[DFT (PBE)] orthorhombic Ba2SnTiO6 in Amm2: ε(0) = 24.1
[DFT (PBE)] cinnabar HgTe, +1% biaxial strain in the (0001) plane (remark: without LO-TO splitting): ω_max(Γ) = 170 cm⁻¹ [experimental value: HgTe (zinc blende, F-43m): highest zone-centre phonon 116 cm⁻¹ (film, 1.5 K, resonant Raman scattering)]